CsClO4 (F-43m): theory against experiment

Volume: calculated: r2SCAN meta-GGA 23.9 Å³/atom | measured: 21.01 Å³/atom (diffraction)